Calculated properties

HISS run on Fe₆GaGe (space group P4/mmm, tetragonal) finished: density of states within about 0.2 eV of the Fermi energy = 0.297 states/eV per atom, spin polarization ratio near the Fermi energy = -26.80 %, maximum site-projected spin moment = 3.270 μB
PBEsol+D3(BJ) run on In₃B₂NP₄ (space group R3m, rhombohedral) finished: density of states within about 0.2 eV of the Fermi energy = 0.099 states/eV per atom
GGA-PBEsol run on Zr₃V₃SiAs₂ (space group P6̄2m, hexagonal) (remark: without LO-TO splitting) finished: top zone-centre optical mode = 431 1/cm
TASK run on Li₂CuAs (space group F4̄3m, cubic) finished: hole effective mass (harmonic mean over directions) = 0.223 m_e
vdW-DF-cx run on VPd₃Se₄ (space group P4̄3m, cubic) finished: computed VBM–CBM gap = 0.00 eV
HSE run on GeSSe (space group P2₁/m, monoclinic) finished: computed smallest valence-to-conduction band gap at the same k-point = 0.815 eV
r2SCAN+rVV10 run on Ca₃Cu₂Zn₂P₄ (space group P3̄m1, trigonal) finished: average volume per atom = 18.4 Å3/atom [experiment: volume = 18.71 Å³/atom (diffraction)]
r2SCAN+rVV10 run on CoC₂N₂SeS (space group Cm, monoclinic) finished: density = 3.111 g cm⁻³, mean nearest-neighbor separation = 1.437 Å, lattice parameter a = 10.65 Å, cell parameter along the b axis = 3.753 Å, unit cell dimension c = 6.066 Å, interaxial angle β in the conventional cell = 102.1 degrees
HSE run on Cd₃Hg₂Zn₃S₈ (space group P3m1, trigonal), at 1.5 GPa finished: average volume per atom = 23.0 Å3/atom
r²SCAN run on FeSi-type PdAl finished: density of states within about 0.2 eV of the Fermi energy = 0.256 states/eV per atom
HSE run on CdNi2Ga (space group P4/mmm) finished: computed VBM–CBM gap = 0.00 eV
DSH+SOC run on NaAcSbH (space group P6̄m2, hexagonal), +2% uniaxial strain along [0001], other dimensions held finished: computed smallest valence-to-conduction band gap at the same k-point = 1.451 eV
r²SCAN run on Sb₃AsN₄O₄ (space group P1, triclinic) finished: static εr = 7.4
r²SCAN run on Al5AsSb4 (space group I-4m2) finished: formation energy from the elements = -0.31 eV atom⁻¹
r²SCAN run on Ag₂HfZn₃ (space group P4/mmm, tetragonal), on the lattice of Mg2HfZn3 finished: bulk resistivity × MFP, c direction = 15.09 10⁻¹⁶ Ω m²
HSE run on CdInPS (space group R3m, rhombohedral), +2.4% uniaxial strain along [0001], other dimensions held finished: computed smallest valence-to-conduction band gap at the same k-point = 1.389 eV